MgZn4Se5 (R3m) / r²SCAN / lowest zone-centre optic mode frequency (negative when imaginary): 34.69 cm-1 / direction-averaged lattice contribution to the thermal conductivity at 300 K: 13.00 W m-1 K-1 / 300 K lattice thermal conductivity (LTC) transverse to the c axis: 14.54 W m-1 K-1 / lattice thermal conductivity (κ_xx + κ_yy + κ_zz)/3 at 300 K with one isotope per element: 13.78 W m-1 K-1
GaTeS (Cmcm), at 4.5 GPa / LDA / theoretical band gap E_g: 0.00 eV
beta-tellurium trioxide, under 2 GPa / PET-OMAD-S (machine-learned potential) / cell volume per atom: 12.0 Å³ per atom; vs measured: TeO3 (R-3c) at ambient pressure: volume 11.27 Å³/atom (diffraction)
CaAlNi₄ (F4̄3m), lattice parameters set to CaMgNi₄ values / HSE (remark: without LO-TO splitting) / highest-frequency Γ mode without LO–TO splitting: 295 cm-1
WMo₂O₈ (P3̄m1), +1.5% equibiaxial strain in (0001) / vdW-DF-cx (remark: doubtful: it relaxed to a cell whose proportions differ from the given one's by over 8%) / theoretical band gap E_g: 0.00 eV
ordered Cs₀.₅Na₀.₅H₂N (Pm) / HSE12 / theoretical E_g^dir: 3.196 eV
LuGeTe (P4/nmm) / optB88-vdW / ΔH_f: -0.84 eV atom⁻¹
BaSrCdSb2 (Cmc21) / HISS / cell volume per atom: 35.6 Å³ per atom
CH₃Cl (Cmc2₁), under 1.5 GPa / HSE06+D3 / lowest zone-centre optic mode frequency (negative when imaginary): 81.31 cm-1
HfAgZn₂ (F4̄3m) / GGA-PBEsol / cell volume per atom: 16.2 Å³ per atom
La₆BiS₁₂ (R3̄) / HISS (remark: doubtful) / density of states within about 0.4 eV of the Fermi energy: 0.103 states/eV per atom
Y2TiMoO8 (I-4) / GGA-PBEsol / electron effective mass: 2.70 m₀
NaCl-type tin selenide, ε_[111] = -1.5%, uniaxial / LDA / lowest zone-centre optic mode frequency (negative when imaginary): 42.97 cm-1
K₂Cd₂SSe₂ (C2/m) / r²SCAN / volumetric mass density: 3.922 g/cm3 / mean NN distance: 2.723 Å / lattice constant a: 14.42 Å / lattice parameter b: 4.326 Å / cell parameter along the c axis: 7.964 Å / lattice parameter β (conventional cell): 122.8 degrees
Mo6IrCu (Pm-3) / HSE (remark: doubtful: it includes the strain energy of another functional's geometry) / ΔH_f: 0.10 eV atom⁻¹
BeCd₂ZnTe₄ (I4̄) / LDA / ΔH_f: -0.36 eV atom⁻¹
Ti₂Zn₂Sn (Cmmm) / GGA-PBEsol / v_L (polycrystal): 5.384 km s⁻¹ / S-wave velocity of the polycrystalline material: 3.042 km s⁻¹ / Debye temperature from elastic constants: 398.4 K
Sn₂Ge₄SiC (Fmm2), +2.4% strain along [001], no Poisson relaxation / r2SCAN+D3(BJ) / theoretical band gap E_g: 0.00 eV
WMo₅N₃ (P3m1) / GGA-PBEsol / elastic stiffness c33: 544.8 GPa / elastic stiffness c44: 127.4 GPa / ν_H: 0.347 / v_L (polycrystal): 6.667 km s⁻¹ / S-wave velocity of the polycrystalline material: 3.223 km s⁻¹ / Debye temperature from elastic constants: 474.1 K
PbZn₃TeSe₃ (Pm) / AM05 / ΔH_f: -0.46 eV atom⁻¹
nickel monosilicide (P6₃/mmc) / BEEF-vdW / lowest zone-centre optic mode frequency (negative when imaginary): 168.5 cm-1
Y₂H₂O₂SeS (Pm) / DD-RSH-CAM / theoretical E_g^dir: 4.686 eV
ordered ZrS₀.₅SeTe₀.₅ (P3m1) / RPA@r2SCAN / ΔH_f: -1.44 eV atom⁻¹
HfZrMoRh (P4mm) / GGA-PBEsol / elastic stiffness c13: 122.1 GPa / elastic stiffness c33: 285.3 GPa / elastic stiffness c44: 60.33 GPa / ν_H: 0.358 / v_L (polycrystal): 4.764 km s⁻¹ / S-wave velocity of the polycrystalline material: 2.240 km s⁻¹
TaMoVCrC₂ (P4mm), ε_[110] = -2%, uniaxial / GGA-PBEsol / cell volume per atom: 11.1 Å³ per atom
titanium monotelluride (P6̄m2) / r²SCAN / Debye temperature from elastic constants: 360.0 K
ordered Cs₀.₄Rb₀.₆H (C2/m) / optB88-vdW (remark: doubtful) / orientationally averaged effective hole mass (harmonic average): 1.139 m₀
Na₃La₃S₃Te₂Se (Cm) / GGA-PBEsol / ΔH_f: -1.66 eV atom⁻¹
CaMgS₂ (R3̄m) / PET-OMAD-S (machine-learned potential) / ΔH_f: -1.84 eV atom⁻¹
Au3Ag (I4/mmm) / HISS / cell volume per atom: 17.5 Å³ per atom
TaTi4Al5 (P4/mmm) / GGA-PBEsol / elastic stiffness c33: 186.2 GPa / elastic stiffness c44: 120.4 GPa / ν_H: 0.261 / v_L (polycrystal): 6.548 km s⁻¹ / S-wave velocity of the polycrystalline material: 3.722 km s⁻¹ / Debye temperature from elastic constants: 489.9 K
ordered Sn₀.₁₂₅Ge₀.₆₂₅Si₀.₂₅ (Amm2) / HSE / theoretical band gap E_g: 0.29 eV